Computed values

formula	space group	case	lab value	method	remark	theoretical band gap [eV]
Zn₂AsBr	P2	-	-	HSE06@PBE	-	1.19
Bi4S3Te3	R3m	-1% uniaxial strain along [1-100]	unstrained Bi2Te1.5S1.5 (alloy, R-3m): band gap = 0.2 eV (ARPES at 10-80 K)	DFT-LDA	-	0.28
Ti₄AlC₂As	P6̄m2	uniaxially strained by +2% along [11̄00]	-	r2SCAN meta-GGA	-	0.00
BaSrTi₂O₆ (BST50)	Pmm2	uniaxially strained by +1.6% along [001]	Ba0.5Sr0.5TiO3 (alloy, Pm-3m): optical gap = 3.05 eV (film, spin-coated at 5500 rpm on Si(100), annealed 850 C, reflectance Tauc plot)	DFT (PBEsol)	-	2.11
CsBr (cesium bromide)	Pm3̄m	in the unit cell of CsCl	unstrained CsBr (Pm-3m): band gap = 7.3 eV	GW (G0W0 from PBE)	-	6.69
MgZn₃S₄	P3m1	-	Zn0.75Mg0.25S (alloy, P63mc): band gap = 3.95 eV (film, 300 K, optical transmission)	PBEsol+D3(BJ)	-	2.25
K₂RbBiCl₆	Fm3̄m	under 4.5 GPa	-	HSE06 hybrid DFT	-	4.44
C15b ZrNi₅	-	(111) biaxial strain, ε = +1.2%	unstrained ZrNi5 (AuBe5 type, F-43m): band gap = 0 eV (a metal, no gap)	DFT-LDA	-	0.00
BiSbSe₃	Immm	-	-	r2SCAN meta-GGA	-	0.00
cubic ruthenium ditelluride	-	-	band gap = 0.39 eV (single crystal, optical absorption)	DFT (PBE)	doubtful: the gap is so narrow that the bands may be crossed or inverted	0.09
Cd₆Se₅Te	R3	uniaxially strained by +2% along [0001]	-	PBE0@PBE	-	2.11
AuIn	P4/mmm	-	AuIn (phase not stated): band gap = 0 eV (a metal, no gap)	PBE+D3	-	0.00